Calculated properties

Calculations on SrY2Si2 in P4mm (on the lattice of SrSc2Si2) with DFT-PBE yield a mean nearest-neighbour distance of 2.782 Å and an average distance from the Y site to its 4 nearest neighbors of 2.817 Å.
With DFT-PBEsol, we obtain for a 2D sheet of SnAsSe₃ (in-plane uniaxial ε = +4.8%, ⊥ shortest lattice translation, other dimensions kept constant) an electron affinity χ of 4.7 eV.
With DFT (LDA), we obtain for GeSi2 in Imm2 (remark: without LO-TO splitting) a highest Γ-point phonon frequency of 489 1/cm.
Calculations on titanium gold copper silicide (Ti₂AuCuSi₄) in P4̄m2 with PET-MAD-S 1.6 (machine-learned potential) yield a K_0 of 118 GPa.
Calculations on calcium iron thallium oxide (Ca₂FeTl₂O₆) in Cmce with PBE+U yield a net magnetization of 0.0 μB per atom.
Calculations on Ni3Ag2Cu3Pd4 in P3m1 with DFT-PBEsol yield a net magnetization of 0.2 μB per atom.
With PET-MAD-S 1.6 (machine-learned potential), we obtain for WSiC₂ in P3m1 a G_VRH of 81.78 GPa, a VRH Young's modulus of 220.1 GPa, a C11 of 373.6 GPa, a C12 of 158.1 GPa, a C13 of 142.1 GPa and a C33 of 530.6 GPa.
Calculations on CeOSe in F-43m with DFT (LDA) (remark: doubtful) yield an average high-frequency dielectric constant of 13.80 and a zero-frequency electronic refractive index (directional average) of 3.715.
With revPBE, we obtain for strontium calcium vanadium oxide (SrCaVO₄) in I4mm (-0.8% [001] uniaxial strain) a D(E) averaged from about 0.2 eV below to about 0.2 eV above E_F of 0.321 states/eV per atom, a spin polarization near the Fermi level of 84.09 % and a maximum local spin moment of 0.763 μB.
Calculations on Na2TaNbSe6 in R3 with DFT-PBE yield a hole effective mass m_h* harmonically averaged over directions of 0.695 mₑ.
Calculations on cassiterite (tin dioxide) ((001)-plane biaxial strain: +1.5%, cell clamped out of plane) with DFT-PBE (remark: doubtful) yield a strain energy of 5.362 meV per atom.
Calculations on cobalt zinc fluoride (Co₃ZnF₈) in P2/m with PET-OMat-S (machine-learned potential) (remark: without LO-TO splitting) yield a highest Γ-point phonon frequency of 496 1/cm.
Calculations on ordered Al₀.₂₅Ga₀.₇₅N in P3m1 ([112̄0] axis strained by -2.25%, remaining dimensions unchanged) with DFT-PBEsol yield a mean nearest-neighbour distance of 1.909 Å, a minimum first-shell coordination distance d_min of Ga of 1.920 Å and a longest Ga–X distance (X = first-shell neighbor) of 1.949 Å.
Calculations on ordered SrHf₀.₅Ti₀.₅O₃ in Fm3̄m ((001)-plane biaxial strain: +2.4%, cell clamped out of plane) with DFT-PBE yield a mean nearest-neighbour distance of 2.187 Å, a minimum first-shell coordination distance d_min of O of 1.963 Å and a longest O–X distance (X = first-shell neighbor) of 2.118 Å.
With DFT (LDA), we obtain for rutile GeO2 in P42/mnm (+6.75% shear strain between [100] and [001]) a calculated min. direct gap of 1.278 eV. In experiments on unstrained GeO2 (rutile, P42/mnm), the band gap is 4.68 eV.
Calculations on SbBP₂ in P3m1 with vdW-DF-C09 yield an enthalpy of formation of 0.1 eV per atom.
Calculations on a 2D sheet of ZrS₂ (zirconium disulfide) with DFT-PBEsol yield a mean 2D Young's modulus of 75.52 N/m.
With PBE+U, we obtain for lithium iron hafnium fluoride (LiFeHf₂F₁₁) in C2/m an a-axis length of 8.897 Å, a b of 6.731 Å, a cell length c of 7.838 Å and an angle β between the conventional lattice vectors a and c of 116.6 deg.
Calculations on intermetallic AgAl in Pmmn with RPBE yield a cell volume per atom of 17 Å³/atom. When AgAl (R-3m) is measured, the volume is 17.18 Å³/atom (diffraction).
Calculations on ordered Nb₀.₅Ta₀.₅Al₃ in P4/mmm (under 16 GPa pressure) with optB86b-vdW yield a cell volume per atom of 14 Å³/atom.
With GW (G0W0 from PBE), we obtain for ordered In₀.₅Al₀.₅P₀.₅Sb₀.₅ in Pmm2 a calculated E_gap of 0.7 eV.
With HSE06@PBE, we obtain for lead zinc iodide (PbZnI₄) in P3m1 ((0001)-plane biaxial strain: +2.4%, cell clamped out of plane) a calculated min. direct gap of 2.510 eV.
Calculations on Ta₂O₅ (tantala) in Pmmn with HSE06@PBE yield a calculated E_gap of 4.1 eV. In the lab, Ta2O5 (phase not stated) shows a band gap of 4.2 eV (300 K).
Calculations on TaMo2 in I4/mmm with DFT-PBE yield an enthalpy of formation of -0.2 eV per atom.